Calculated properties

When trigonal HfZrPtSe6 (space group P3m1) (-1% isotropic strain within the (0001) plane) is calculated with r²SCAN+rVV10, the volume is 23.8 Å³/atom.

When B1 cadmium(II) selenide (+1% isotropic strain within the (001) plane) is calculated with HSE12, the volume is 23.2 Å³/atom. Measurements on unstrained CdSe (P63mc) find a volume of 28.05 Å³/atom (diffraction).

When rutile-type iridium(IV) oxide is calculated with PET-OMAD-S (machine-learned potential), the volume is 10.5 Å³/atom. As measured, it has a volume of 10.68 Å³/atom (diffraction).

When rhombohedral Zr2NiGa3 (space group R-3m) is calculated with optPBE-vdW, the volume is 16.5 Å³/atom.

We ran GGA-PBEsol on rhombohedral Ge5SiN8 (space group R-3m) and found that its volume is 9.7 Å³/atom.

We ran BEEF-vdW on Sc4In3N7 (space group R3m) (-3% uniaxial strain along [0001]) and found that its volume is 12.0 Å³/atom.

We ran MACE-MPA-0+D3(BJ) (machine-learned potential) on monoclinic CaOBr (space group C2/m) and found that its volume is 21.7 Å³/atom.

When Zn3CoN (space group P4/mmm) (-1% uniaxial strain along [001]) is calculated with SevenNet-0 (machine-learned potential), the volume is 12.3 Å³/atom.

When hexagonal ZrP2 (zirconium diphosphide) (space group P6/mmm) is calculated with CHGNet 0.3.0 (machine-learned potential), the volume is 16.0 Å³/atom. When ZrP2 (Pnma) is measured, the volume is 16.69 Å³/atom (diffraction).

When monoclinic CdZn3Se3Te (space group Cm) ([001] axis strained uniaxially by -1.5%) is calculated with GGA-PBEsol, the volume is 24.9 Å³/atom.

We ran rVV10 on A15 V3Ge (space group Pm-3n) ([001] axis strained uniaxially by -1.5%) and found that its volume is 13.6 Å³/atom. Experiment gives unstrained V3Ge (Pm-3n) a volume of 13.65 Å³/atom (diffraction).

When Ni2PtAg3Bi6 (space group R-3) is calculated with HSE, the volume is 23.2 Å³/atom.